SiGeS4 (P1, triclinic) by r²SCAN => energy relative to the I-4 order 2.492 meV/atom
indium sulfide (In3S4) (C2/m, monoclinic) by HSE => volume 23.1 Å³/atom; vs experimental value: In3S4 (Fd-3m): volume 22.02 Å³/atom (diffraction)
lanthanum cadmium germanide (La2Cd2Ge) (Cmcm, orthorhombic), -0.75% uniaxial strain along [100] by r²SCAN => longest distance from Cd to its first shell of neighbours 2.783 Å
C6H18Cr2N12 (R-3, rhombohedral), at 2 GPa by r²SCAN+rVV10 => mean electron effective mass 3.04 m_e
TaNbW2Co8 intermetallic (P3m1, trigonal), -1.5% uniaxial strain along [1-100] by GGA-PBEsol => density of states within about 0.4 eV of the Fermi level 1.466 states/eV per atom, energy relative to the unstrained cell 3.478 meV/atom, uniaxial stress, positive in tension -6.307 GPa
zirconium platinum boride (Zr2Pt6B) (Fm-3m, cubic), on the lattice of V2Pt6B by GGA-PBEsol => density of states within about 0.2 eV of the Fermi level 1.091 states/eV per atom, elastic constant C11 397.3 GPa, elastic constant C12 314.5 GPa, elastic constant C44 -323.5 GPa
SmTeF (P4/nmm, tetragonal) by SevenNet-l3i5 (machine-learned potential) => bulk modulus 80 GPa
C4H10Se (P21, monoclinic), at 3 GPa by rVV10 => lowest optical phonon at the zone centre (negative if imaginary) 46.30 cm⁻¹
scandium palladium silicide (Sc2PdSi2) (C2/m, monoclinic), +2.4% uniaxial strain along [001] by r²SCAN (remark: doubtful: the average over energy may be far from the value at the Fermi level itself, and can even change the other way) => density of states within about 0.2 eV of the Fermi level 0.684 states/eV per atom
CsMnBr3 (P63/mmc), +2% biaxial strain in the (0001) plane by GGA-PBEsol (remark: not the ground state) => net magnetic moment 1.00 μB/atom
SbS2 (C2/m, monoclinic) by GLLB-SC => hole mass (harmonic mean over directions) 0.382 m_e
molybdenum iridium silicide (MoIr3Si5) (P3m1, trigonal) by PET-OMat-S (machine-learned potential) (remark: without LO-TO splitting) => highest zone-center phonon frequency 349 cm-1
Cd3ZnS2Te2 (Pmm2, orthorhombic) by PBE0 => computed smallest direct gap 2.179 eV
Sc3Cu2Cd intermetallic (P4/mmm, tetragonal) by r²SCAN => density of states within about 0.2 eV of the Fermi level 0.636 states/eV per atom, shear modulus (Hill average) 43.17 GPa, Young's modulus (Hill average) 110.9 GPa, elastic constant C11 131.1 GPa, elastic constant C12 60.00 GPa, elastic constant C13 68.50 GPa
Rb4Te3Se (Pm, monoclinic), +3% biaxial strain in the (001) plane by GGA-PBEsol => volume 38.1 Å³/atom
TaMn4Mo5 intermetallic (P4/mmm, tetragonal) by LDA (remark: doubtful: it includes the strain energy of another functional's geometry) => formation energy 0.23 eV/atom
LaZnGa2 intermetallic (Cmcm, orthorhombic) by GGA-PBEsol => computed band gap 0.00 eV
RbKH2I4 (I422, tetragonal) by r²SCAN => volume 36.5 Å³/atom
Au9InSn2 intermetallic (P-6m2, hexagonal) by r²SCAN => volume 20.8 Å³/atom
TiP2O6F2 (P-3, trigonal) by HSE06+D3(BJ) => computed smallest direct gap 4.947 eV
SrCoNiP2 (F222), F222 order by r²SCAN => net magnetic moment 0.22 μB/atom
sigma-Ta2Al, +2.4% biaxial strain in the (110) plane by r²SCAN => density of states within about 0.4 eV of the Fermi level 0.592 states/eV per atom, energy relative to the unstrained cell 20.62 meV/atom, mean in-plane stress, positive in tension 7.753 GPa
Ba2Mg4CoPt intermetallic (Amm2, orthorhombic), Amm2 order with 67% unlike pairs by SOGGA11 => density of states within about 0.4 eV of the Fermi level 0.882 states/eV per atom, spin polarisation near the Fermi level -27.64 %, largest spin moment on one atom 0.822 μB
CrRhPtPd intermetallic (P4mm, tetragonal) by GGA-PBEsol => net magnetic moment 0.00 μB/atom
gallium scandium nitride (GaSc2N3) (Amm2, orthorhombic) by PET-MAD-S 1.6 (machine-learned potential) => volume 12.6 Å³/atom
niobium cadmium iodide (NbCdI4) (C2/m, monoclinic), +2.25% shear strain between [001] and [010] by LDA => computed band gap 0.00 eV
coesite (SiO2) (C2/c), +1.6% biaxial strain in the (010) plane, other dimensions held by GW (G₀W₀@r²SCAN) => computed band gap 8.78 eV; vs experimental value: unstrained SiO2 (phase not stated): band gap 9.0 eV (indirect)
Sc2AsBi (P4/mmm) by r²SCAN => density 6.476 g/cm³, mean distance to the nearest neighbour 2.883 Å, lattice constant a 4.077 Å, lattice constant c 5.767 Å, mean distance from the Sc site to its 6 nearest neighbours 2.883 Å
lead(II,IV) oxide (Pb3O4) (Pbam, orthorhombic), +0.5% uniaxial strain along [100] by HSE => volume 17.5 Å³/atom; vs experimental value: unstrained Pb3O4 (P42/mbc): volume 18.20 Å³/atom (293 K, diffraction)
RuCu5 (P4/mmm) by r²SCAN => formation energy 0.12 eV/atom
FeNi6Cu intermetallic (P4/mmm, tetragonal) by LDA => bulk modulus 243 GPa
Mn2Fe3Pd2 intermetallic (I4mm, tetragonal) by PET-OMat-S (machine-learned potential) => formation energy 0.00 eV/atom